Q: What does hybrid DFT (HSE06) give for 3C-silicon carbide in F-43m, no. 216?
A: The calculated E_gap is 2.25 eV.
Measurements on it find a band gap of 2.4 eV (cubic 3C zincblende).